Compound  Space group  System  Method  Result  measured
beta-AgBiSe2  -  -  r²SCAN  lattice constant a 4.169 Å; lattice constant c 19.80 Å; density 7.936 g/cm³; mean distance to the nearest neighbour 2.897 Å  a = 4.165, c = 19.793 Å (diffraction); AgBiSe2 (P-3m1): density = 7.95 g/cm³ (300 K, X-ray density)
L10 AuPd  P4/mmm  -  PBE  density 15.22 g/cm³; mean distance to the nearest neighbour 2.857 Å; lattice constant a 2.868 Å; lattice constant c 4.025 Å; mean distance from the Pd site to its 12 nearest neighbours 2.861 Å  -
cubic Mg2Ge  -  -  r²SCAN  volume 21.4 Å³/atom  -
K4SnS4  P-43m  (001)-plane biaxial strain: +0.75%  PBEsol+D3(BJ)  volume 28.1 Å³/atom  -
PtCoGeSi  Pm  -  PBE  volume 14.3 Å³/atom  -
C15 SrPt2  -  -  PET-MAD-S 1.6 (machine-learned potential)  longitudinal speed of sound in a polycrystal 3.937 km/s; transverse speed of sound in a polycrystal 2.196 km/s; elastic Debye temperature 268.4 K  -
TiSiO4  Cmmm  -  r²SCAN  mean electron effective mass 0.92 m_e  -
YRu3Si2  P6/mmm  (10-10)-plane biaxial strain: -3%  PBEsol  energy relative to the unstrained cell 31.34 meV/atom; mean in-plane stress, positive in tension -10.96 GPa  -